Calculated properties

compound & symmetry & system & lab value & theory & remark & result \\
\hline
VRuCoSi3 & R3m & neutral V interstitial, 24-atom cell & - & DFT-PBEsol & - & DOS within ~0.4 eV of E$_F$ 0.505 states/eV per atom \\
Ag1 Cu1 In2 S8 Sb2 & No. 44 & - & - & DFT-r2SCAN & - & average volume per atom 22.3 A^3/atom \\
In1 Sb1 Se2 & No. 166 & - & - & PET-OMAD-S (machine-learned potential) & without LO-TO splitting & maximum zone-center phonon frequency (no LO-TO splitting) 158 cm⁻¹ \\
Pd5 Se2 & No. 15 & - & - & r2SCAN+SOC & - & DOS within ~0.4 eV of E$_F$ 0.601 states/eV per atom \\
Co2 O7 V2(010) surface & No. 12 & t$_{film}$ = 12.7 Å & - & DFT-HSE06 & - & calculated electronic band gap 3.02 eV \\
Si1 Ta1 Zr1(100) surface & No. 129 & t$_{film}$ = 3.8 Å & - & PET-MAD-S 1.6 (machine-learned potential) & - & surface energy σ 2.43 J/m² \\
Mo1 Nb2 Si2 & No. 127 & molybdenum-site chromium (Cr$_\text{Mo}$), sublattice concentration 1/6 & - & AM05 & - & DOS within ~0.4 eV of E$_F$ 0.661 states/eV per atom; spin polarization near the Fermi level 1.91 %; largest atomic spin magnetic moment 1.836 μB \\
Ni13 Ti3 & No. 187 & nickel-site iron (Fe$_\text{Ni}$) (next to 8 Ni and 4 Ti), sublattice concentration 1/39 & - & SevenNet-l3i5 (machine-learned potential) & - & substitution energy 0.63 eV \\
Ag2 Cu2 Pt3 & No. 12 & - & - & DFT-PBEsol & - & average volume per atom 14.5 A^3/atom \\
Fe5 Mn1 Ni1 & No. 160 & iron-site cobalt (Co$_\text{Fe}$) (site 4 of 5), 20% Co-doped & - & DFT-PBEsol & - & DOS within ~0.4 eV of E$_F$ 1.386 states/eV per atom; spin polarization near the Fermi level -9.11 %; total magnetization of the cell 8.191 μB; largest atomic spin magnetic moment 2.260 μB \\
ordered CdSe$_{0.875}$Te$_{0.125}$ & No. 6 & neutral antisite tellurium on the selenium sublattice (Te$_\text{Se}$) (site 2 of 5), relative to the pure elements, supercell of 32 atoms & - & SG4 & doubtful: it includes the strain energy of another functional's geometry & formation enthalpy 0.35 eV \\
Rh5Zn4Si & P4/mmm & (110) surface, 6.2 Å film & - & DFT-HSE06 & - & DOS within ~0.2 eV of E$_F$ 0.448 states/eV per atom \\
NbO & Pm-3m & H substituting for O, 1 in 12 & - & SevenNet-0 (machine-learned potential) & - & substitution energy 5.09 eV \\
As1 Na1 S2(001) surface & No. 15 & t$_{film}$ = 5.5 Å & bulk As1 Na1 S2 (P21/c): band gap 2.23 eV & HSE12 & - & calculated electronic band gap 2.30 eV \\
Cs2LiSb & Cmcm & - & - & DFT-r2SCAN & doubtful & hole conductivity effective mass (directional harmonic mean) 1.803 m₀ \\
Gd1 Na1 Se2(11-20) surface & No. 166 & t$_{film}$ = 6.2 Å & - & DFT-r2SCAN & - & net spin moment 1.75 μB per atom \\
Si1 Sn3 Zr5 & No. 193 & silicon-site aluminum (Al$_\text{Si}$), sublattice concentration 1/4 & - & SevenNet-l3i5 (machine-learned potential) & - & substitution energy 0.82 eV \\
Rh3 V2 & No. 71 & - & - & optB88-vdW & - & DOS within ~0.2 eV of E$_F$ 1.044 states/eV per atom \\
Fe4 Sc1 Si2 & No. 136 & - & - & DFT (LDA) & - & net spin moment 0.44 μB per atom \\
Mo4 V1(010) surface & No. 12 & t$_{film}$ = 6.6 Å & - & r2SCAN+SOC & - & DOS within ~0.2 eV of E$_F$ 1.032 states/eV per atom \\
Pb6 S2 Se1 Te3 & No. 12 & - & - & DFT-PBEsol & without LO-TO splitting & maximum zone-center phonon frequency (no LO-TO splitting) 159 cm⁻¹ \\
Cu2 La1 Lu1 O2 Se2 & No. 99 & oxygen-site phosphorus (P$_\text{O}$), sublattice concentration 1/8 & - & DFT-HSE06 & doubtful: it includes the strain energy of another functional's geometry & substitution energy 7.97 eV \\
BaTiV2O8 & P-3m1 & - & - & DFT-r2SCAN & - & formation energy from the elements -2.98 eV/atom \\
L10 CoPt & - & cobalt-site molybdenum (Mo$_\text{Co}$), sublattice concentration 1/16 & - & DFT-PBEsol & - & substitution energy -0.47 eV \\